Computed values

According to DFT-PBEsol, MoRh2 [P6_3/mmc] has an E_f of 0.0 eV atom⁻¹.
According to MACE-MPA-0 (machine-learned potential), CsLaO2 [P6_3/mmc] has an E_f of -2.7 eV atom⁻¹.
At the revTPSS level, Ta4CN [C2/m] (remark: doubtful: it includes the strain energy of another functional's geometry) shows an E_f of -0.8 eV atom⁻¹.
According to LDA+SOC, Hf4ZnSnC2 [P-6m2] (remark: doubtful: it includes the strain energy of another functional's geometry) has an E_f of -0.7 eV atom⁻¹.
At the DFT (LDA) level, Pt3GeSi2 [C222] (remark: doubtful: it includes the strain energy of another functional's geometry) shows an E_f of -0.4 eV atom⁻¹.
At the MACE-MPA-0 (machine-learned potential) level, ordered BeZn0.5Cd0.5Te2 [Pm] shows an E_f of -0.4 eV atom⁻¹.
At the r2SCAN+SOC level, Cs3F2Cl [P-3m1] shows an E_f of -2.6 eV atom⁻¹.
At the DFT-HSE06 level, Li3PSe4 (lithium tetraselenophosphate) [P-43m] shows an E_f of -0.9 eV atom⁻¹.
According to PBEsol+D3(BJ), BAl2P2As [I-4m2] has an E_f of -0.2 eV atom⁻¹.
At the SevenNet-0 (machine-learned potential) level, CaMgAl [Imma] shows an E_f of -0.2 eV atom⁻¹.
At the r2SCAN+D3(BJ) level, YBr3 (yttrium tribromide) [C2/m] shows an E_f of -2.4 eV atom⁻¹. As measured, YBr3 (R-3) has a formation enthalpy of -845.6 kJ/mol (298 K, solution calorimetry in 4 N HX).
According to DFT (LDA), LiZnP [P63mc] (remark: doubtful: it includes the strain energy of another functional's geometry) has an E_f of -0.5 eV atom⁻¹.